With r2SCAN meta-GGA, we obtain for Ru₅Mn (P6̄2m, hexagonal) a mean spins by Hirshfeld partitioning (Mn) of 3.00 μB.
Calculations on Cs₆I₂Br₃ (C2/m, monoclinic) with r²SCAN+rVV10 yield a ΔH_f of -1.7 eV atom⁻¹.
Calculations on Fe₃CoBi₄O₁₂ (P1, triclinic) with r²SCAN+U yield a size of the spin moment per cobalt atom with spin-orbit interaction included of 2.88 μB, a size of the spin moment per iron atom with spin-orbit interaction included of 3.88 μB and a net spin moment with SOC of 1.00 μB per formula unit.
With r2SCAN meta-GGA, we obtain for TaVAl2 (P4/mmm) a distance to the convex hull of 59 meV per atom.
Calculations on GaMnB (Cmmm, orthorhombic) with r2SCAN meta-GGA (remark: With all its spins parallel, the crystal lies 8.3 meV per spin above this order in r2SCAN, which is far less than in the model. So its spins don't follow the model, and none of these values can be relied on) yield a maximum magnon propagation speed of 25 km/s and a slowest spin-wave velocity v_sw of 8.7 km/s.
Calculations on BiKCsF₆ (P3̄1c, trigonal) with r2SCAN meta-GGA yield a ΔH_f of -2.6 eV atom⁻¹.
With r2SCAN meta-GGA, we obtain for Nb2Co2In (Cmmm) a Néel point of 201 K and a Curie-Weiss temperature θ_CW of -132 K.
Calculations on amorphous Si60La40 oxide with r²SCAN+U with HSE06's shift (remark: a learned potential made the glass) yield a calculated Tauc gap energy E_T of 6.272 eV and a n(633 nm) of 1.759.
Calculations on CoPd9Pt2 (P4/mmm) with r2SCAN meta-GGA yield a cobalt 3d occupation number per atom of 7.5, an occupied Co 3d band center relative to the Fermi level of -2.71 eV, a palladium 4d occupation number per atom of 9.3, an occupied Pd 4d band center relative to the Fermi level of -2.74 eV, a platinum 5d occupation number per atom of 9.0 and an occupied Pt 5d band center relative to the Fermi level of -2.91 eV.
With r²SCAN with HSE06 band edges, we obtain for substitutional Sn on the Sb site in WSb₂O₆ (P1̄, triclinic) (Wyck. 2i, x/a = 0.38, y/b = 0.92, z/c = 0.33) a ZPL energy for hole capture by the -1 charge state of 1.23 eV, a d_FC (hole capture, initial charge state -1) of 0.77 eV, a mean energy of the phonons coupled to hole capture by a centre of charge -1 of 50 meV and a classical barrier for nonradiative hole capture in charge state -1 of 0.07 eV.
With r²SCAN+SOC, we obtain for IrNiFeTi (Pmmm, orthorhombic) a Ti orbital magnetic moment (spin quantization axis along a) of -0.013 μB, a Ni orbital magnetic moment (spin quantization axis along a) of 0.004 μB, an Ir orbital magnetic moment (spin quantization axis along a) of 0.043 μB and a m_orb(Ti) for M ∥ b of -0.010 μB.
Calculations on Hf on Al's site next to N on O's site in rhombohedral LaAlO3 (R-3c) with r2SCAN meta-GGA yield a metastable (2+/3+) triple donor level above the valence band of 0.20 eV, a metastable (+/2+) double donor level above the valence band of 0.45 eV and a metastable (0/+) donor level above the valence band of 0.69 eV.
With r2SCAN meta-GGA, we obtain for Ga₄YLa₂ (Immm, orthorhombic) an electric field gradient V_zz at La of -0.74 ×10²¹ V/m², an EFG asymmetry parameter η at the La site of 0.50, a magnitude of e²qQ/h at the La site of 3.70 MHz, a max. NQR freq. (La) of 0.772 MHz, an electric field gradient V_zz at Y of 1.70 ×10²¹ V/m² and an EFG asymmetry parameter η at the Y site of 0.78.
With r²SCAN+SOC, we obtain for p-type carriers in YSb₃S₆ (P2₁/m, monoclinic) (remark: The undoped crystal's own electrons and holes change the coefficient by 10 μV/K or more up to 10¹⁸ per cm³ at 900 K, and the second set's often at heavier doping and lower temperature too. Those values hang on the gap, and on giving electrons and holes the same relaxation time. r2SCAN usually makes a gap too narrow. HSE06 gives these bands a gap of 1.49 eV) a thermoelectric power (TEP) at room temperature with doping of 1e+21 per cubic centimetre of 8 uV/K.
With HSE06 hybrid DFT, we obtain for a P-on-B antisite in cubic boron monophosphide (remark: further charges may be stable) a ZPL energy for hole capture by the +1 charge state of 1.11 eV, a d_FC (hole capture, initial charge state +1) of 0.17 eV, a mean energy of the phonons coupled to hole capture by a centre of charge +1 of 58 meV, a PL peak position for radiative hole capture by the +1 charge state of 0.93 eV and a 300 K emission peak width (FWHM) for capture of a VBM hole by the +1 charge state of 0.26 eV.
Calculations on hcp dysprosium with r²SCAN+D4 yield a mean atomic volume of 32 Å^3/atom. In the lab, Dy (P63/mmc) shows a volume of 31.52 Å³/atom (diffraction).